Calculated properties

| Formula | Space group | Functional | Volume [Å³/atom] | experiment |
|---|---|---|---|---|
| antifluorite Li₂S | Fm3̄m, no. 225 | optB88-vdW | 15.5 | volume = 15.62 Å³/atom (diffraction) |
| AlWO₄ | Cmmm, no. 65 | DFT-PBEsol | 9.9 | AlWO4 (C2/m): volume = 9.78 Å³/atom (diffraction) |